First-principles data

AuCs5O2Te [P4/mmm], -0.75% uniaxial strain along [001] / ωB97X / strong-absorption onset (α = 10 μm⁻¹) 7.385 eV / reflectance at 589 nm 5.913 % / 589 nm refractive index 1.643 / k (589 nm) 0.000 / 193 nm refractive index 1.897 / k (193 nm) 0.001
BaFScSn [P4/nmm] / vdW-DF3-opt2 / lowest optical phonon frequency at Γ (imaginary shown as negative) 57.51 cm⁻¹
CuTa [P4/nmm] / MACE-MPA-0 (machine-learned potential) / bulk modulus B_0 167 GPa
MgPt4Sn2Sr [R-3m], +1.5% uniaxial strain along [0001] / v2-sregTM / near-Fermi-level density of states (DOS, window half-width ≈ 0.2 eV) 0.356 states/eV per atom
Be2Mg3Se4Te [R3m] / PET-OMat-S (machine-learned potential) / Voigt–Reuss–Hill shear modulus 20.38 GPa / Young's modulus E in the Hill approximation 53.65 GPa / elastic stiffness c11 74.29 GPa / elastic stiffness c12 31.94 GPa / elastic stiffness c13 30.29 GPa / elastic stiffness c33 109.6 GPa
Ta2CrRu [P4/mmm] / HSE06 hybrid DFT / elastic stiffness c13 140.2 GPa / elastic stiffness c33 516.8 GPa / elastic stiffness c44 102.6 GPa / ν (Hill average) 0.288 / longitudinal sound speed in the polycrystalline material 5.567 km/s / v_t (polycrystal) 3.037 km/s
monoclinic Br4C / r²SCAN+rVV10 / cell volume per atom 29 Å^3/atom [observed: volume 31.88 Å³/atom (diffraction)]
C10H18Br2N4S2Sn [P-1] / HSE06+D3(BJ) (remark: doubtful: the cell's symmetry or starting geometry may have kept it from a lower structure) / calculated electronic band gap 4.5 eV
NiAg8 [I4/mmm] / PET-OMat-S (machine-learned potential) / Voigt–Reuss–Hill shear modulus 24.37 GPa / Young's modulus E in the Hill approximation 67.41 GPa / elastic stiffness c11 137.5 GPa / elastic stiffness c12 62.90 GPa / elastic stiffness c13 88.70 GPa / elastic stiffness c33 111.4 GPa
Lu3Sb4Sc [Pm-3m], +3% uniaxial strain along [111], other dimensions held / HSE06 hybrid DFT / calculated electronic band gap 0.0 eV
CuGa4Ru5 [P4/mmm] / PET-OMat-S (machine-learned potential) / bulk modulus B_0 195 GPa
Ge2Nb3Sn2Ti [P3m1] / PBEsol+SOC / near-Fermi-level density of states (DOS, window half-width ≈ 0.2 eV) 0.508 states/eV per atom
MnSe2Te2Zn3 [Cmm2] / DFT-LDA (remark: not the ground state) / electron effective mass m* 0.68 m_0
RhPt3 [Pm-3m], +2.4% biaxial strain in the (001) plane / PET-OMat-S (machine-learned potential) (remark: without LO-TO splitting) / highest phonon wavenumber at q = 0 (without LO–TO splitting) 192 cm⁻¹
STe7V2W2 [P3m1], -2% biaxial strain in the (0001) plane / rev-vdW-DF2 / cell volume per atom 24 Å^3/atom
Hf3Nb3Pt2 [Pmm2] / vdW-DF2 / cell volume per atom 20 Å^3/atom